According to SevenNet-l3i5 (machine-learned potential), BaSrTiS4 (I4mm, No. 107) has a G_Hill of 25.84 GPa, a Hill Young's modulus EH of 66.96 GPa, an elastic stiffness c11 of 94.49 GPa, an elastic stiffness c12 of 29.25 GPa, an elastic stiffness c13 of 35.66 GPa and an elastic stiffness c33 of 102.9 GPa. At the HSE06+D3 level, C4H20B4Cl2N2O6 (P-1, No. 2) (at 0.5 GPa) shows a computed direct gap Eg,dir of 5.435 eV. According to M11-L, Ru2IrO6 (P-3m1, No. 164) (+1.6% (0001) biaxial strain) has an average DOS within approximately ±0.2 eV of the Fermi level of 0.310 states/eV per atom. At the LDA level, BaMgO2 (P4/mmm) shows an average volume per atom of 15.9 Å³/atom. According to MN15, C4H8CuN2O4 (P2_1/c, No. 14) (at 4 GPa) has a net magnetization of 0.05 Bohr magnetons per atom. At the PET-OMat-S (machine-learned potential) level, KrF2 (P4_2/mnm, No. 136) (at 4 GPa) (remark: doubtful: it includes the strain energy of another functional's geometry) shows an enthalpy relative to the I4/mmm phase of 77.17 meV atom⁻¹. At the optB88-vdW level, Se (Cmme, No. 67) (at 3 GPa) shows an average DOS within approximately ±0.4 eV of the Fermi level of 0.300 states/eV per atom. According to LDA, ReMo3S7Se (P3m1, No. 156) (remark: doubtful: it includes the strain energy of another functional's geometry) has a heat of formation of -0.87 eV/atom. At the DD-RSH-CAM level, ordered Zr0.25Ti0.75O2 (Pm, No. 6) (under uniaxial strain of +1.2% in the [010] direction) shows a computed bandgap energy of 5.18 eV. According to PET-OMat-S (machine-learned potential), LaCe2In2 (Imm2) has an average volume per atom of 30.4 Å³/atom. According to r²SCAN, ordered Ga0.2Al0.8As0.2Sb0.8 (Imm2, No. 44) (at 1 GPa) has a maximum distance from Al to its first-shell neighbors of 2.666 Å and a change in cell volume of -1.651 %. At the PBEsol level, CrCo4Ga3 (P4/mmm, No. 123) (at 12 GPa) shows a change in cell volume of -4.956 %. According to r²SCAN, MoCr2C (Cmcm) (-0.75% uniaxial strain along [100]) has a computed bandgap energy of 0.00 eV. According to HSE06+D3, ordered GaSe0.5S0.5 (Cm, No. 8) has a computed bandgap energy of 2.07 eV. According to r²SCAN, Ir2NiCu2Al5 (Cm) (-3% biaxial strain in the (010) plane) has a computed bandgap energy of 0.00 eV. According to HSE06, Ta5CoSi2 (P-4m2) has an average volume per atom of 15.6 Å³/atom. At the AM05 level, CuPdAu7 (P312, No. 149) shows an average DOS within approximately ±0.4 eV of the Fermi level of 0.330 states/eV per atom. According to r²SCAN+D3(BJ), ordered MoVS0.5Te3.5 (P3m1, No. 156) has an a-axis lattice constant of 3.521 Å, a c-axis length of 27.38 Å, a volumetric mass density of 6.884 g cm⁻³ and an average nearest-neighbor distance ⟨dNN⟩ of 2.657 Å. According to r²SCAN, CaCuBi (P4/nmm, No. 129) has a heat of formation of -0.54 eV/atom. At the r²SCAN+D3(BJ) level, SiI3At (Pmn2_1, No. 31) shows an electron effective mass of 1.41 m₀. According to GW (G0W0 from LDA), NaMgSb (P4/nmm, No. 129) (under uniaxial strain of +2% in the [110] direction) has a computed bandgap energy of 1.66 eV. When IrGe (Pnma) is measured, the formation enthalpy is -66.21 kJ/mol (direct synthesis calorimetry). At the r²SCAN level, IrGe (F-43m) shows a heat of formation of 0.15 eV/atom. According to WC, ordered Ba0.25Sr0.75ZrO3 (P-42m, No. 111) (remark: doubtful: it includes the strain energy of another functional's geometry) has a heat of formation of -3.38 eV/atom. At the HSE06 level, Eu2Zn2GeSn (P-6m2) (remark: doubtful: it relaxed to a cell whose proportions differ from the given one's by over 8%) shows a net magnetization of 2.34 Bohr magnetons per atom. According to MACE-MPA-0 (machine-learned potential), Pt3CuAl2 (P3m1, No. 156) has a K0 of 165 GPa. At the r²SCAN level, Hf2NbS3Te3 (P3m1, No. 156) shows a computed bandgap energy of 0.00 eV. At the PET-OMat-S (machine-learned potential) level, SrIrNi (Imma, No. 74) shows a softest optical mode frequency at q = 0 (negative if unstable) of 42.53 cm-1. According to PET-MAD-S 1.6+D3(BJ) (machine-learned potential), C3H12GaN (R3m, No. 160) (remark: without LO-TO splitting) has a top zone-centre optical mode of 3107 cm-1. When C28H12F4N4O2S2 (P-1) at ambient pressure is measured, the volume is 11.58 Å³/atom (298 K, diffraction). According to r²SCAN+D3(BJ)-ATM, C28H12F4N4O2S2 (P-1, No. 2) (at 1 GPa) has an average volume per atom of 10.4 Å³/atom. According to HSE06, hexagonal SrNiO3 (P6_3/mmc, No. 194) (+2.4% (11-20) biaxial strain, out-of-plane dimension fixed) (remark: doubtful) has an electron effective mass of 1.32 m₀. According to PBEsol, YScZn6 (P4/mmm, No. 123) has an average DOS within approximately ±0.2 eV of the Fermi level of 0.780 states/eV per atom. According to SevenNet-0 (machine-learned potential), AgZn2GaTe4 (I-42m, No. 121) has a K0 of 39 GPa.